C4Cr2TaW (C2/m), cell parameters taken from TaWV2C4
functional: PBEsol
magnetic moment: 0.4 μB/atom

Co2FeMnNi6 (P21/m)
functional: r2SCAN
magnetic moment: 1.5 μB/atom

YMn2B6 (Immm)
functional: r2SCAN
magnetic moment: 0.4 μB/atom

Mn3Ga (Fm-3m)
functional: LDA (VWN)
remark: not the ground state
magnetic moment: 1.6 μB/atom
experimental value: Mn3Ga (cubic D0_3, Fm-3m): saturation moment per atom 0.133 μB (film, 300 K, on V-buffered MgO, possible atomic disorder)

Fe6GaGe2 (P-62m)
functional: PBEsol+SOC
magnetic moment: 1.4 μB/atom

Pu3Si2 (P4/mbm)
functional: PBEsol+SOC
magnetic moment: 2.9 μB/atom

S8TiVZr2 (P-3m1), pressurized to 2 GPa
functional: BEEF-vdW
magnetic moment: 0.1 μB/atom

SmNiRuGe2 (I-4m2)
functional: HSE12
remark: doubtful: the run may have ended in a false, metastable or unconverged electronic or spin state
magnetic moment: 1.2 μB/atom

Ac2FeNaSe6 (Fm-3m)
functional: r2SCAN
magnetic moment: 0.3 μB/atom

FePt5 (Cmmm), spins ferromagnetic
functional: PBEsol
magnetic moment: 0.8 μB/atom

FeCoPd6 (P4/mmm), at 2.5 GPa
functional: HSE06
magnetic moment: 1.0 μB/atom

Ag2Cu2O3 (I41/amd), at 6 GPa
functional: r2SCAN
remark: doubtful
magnetic moment: 0.3 μB/atom

Ni2V2O7 (C2/c)
functional: SOGGA
remark: not the ground state
magnetic moment: 0.4 μB/atom

CoMn5Sn6 (Immm)
functional: r2SCAN
magnetic moment: 1.1 μB/atom

Mo4GaTe4Se4 (F-43m), -1.5% biaxial strain in the (001) plane
functional: r2SCAN
magnetic moment: 0.1 μB/atom

FeNiLi2 (P4mm)
functional: PBEsol
magnetic moment: 0.7 μB/atom

Al3Cd2CrO8 (R-3m)
functional: PBEsol
magnetic moment: 0.2 μB/atom

AlCo3CuTi (Amm2)
functional: SOGGA
magnetic moment: 0.2 μB/atom

Co4FeGa2Mn (R3m), +1.2% equibiaxial strain in (11-20)
functional: r2SCAN
magnetic moment: 1.3 μB/atom

Cd2CuF8Sr (Cmmm)
functional: HSE06
magnetic moment: 0.1 μB/atom

Ce2O2S (P-3m1), (0001)-plane biaxial strain: +3%, cell clamped out of plane
functional: PBEsol
remark: doubtful: the smearing may have much effect on the result
magnetic moment: 0.4 μB/atom

MnAu3 (I4/mmm)
functional: HSE06
remark: not the ground state
magnetic moment: 1.2 μB/atom

NdOAt (P4/nmm)
functional: LDA
magnetic moment: 1.0 μB/atom

Ru2Cu7Al3 (I-4m2), +1% biaxial strain in the (001) plane
functional: BEEF-vdW
magnetic moment: 0.0 μB/atom

MAX-phase Cr2GaN
functional: PBEsol
magnetic moment: 0.2 μB/atom

C5Si2Ti2V (P3m1), +1.5% equibiaxial strain in (11-20)
functional: PBEsol
magnetic moment: 0.0 μB/atom

MnNbPd6 (P4/mmm), pressurized to 10 GPa
functional: HSE06
magnetic moment: 0.6 μB/atom

YCo3 (R-3m), +0.8% uniaxial strain along [0001]
functional: vdW-DF-cx
magnetic moment: 0.8 μB/atom
experimental value: unstrained YCo3 (R-3m): saturation moment per atom 0.38 μB (crystalline, average Co moment)

CsFeSb (P4/nmm), pressurized to 8 GPa
functional: LDA
magnetic moment: 0.0 μB/atom

full-Heusler Co2FeGa
functional: BEEF-vdW
magnetic moment: 1.3 μB/atom
experimental value: saturation moment per atom 1.292 μB

Ni7Si (Fm-3m), uniaxial strain ∥ [111]: +2.4%, transverse dimensions constant
functional: PBEsol
magnetic moment: 0.3 μB/atom

Ca2MnO3Br (P4/nmm)
functional: HSE06+D3(BJ)
remark: not the ground state
magnetic moment: 0.6 μB/atom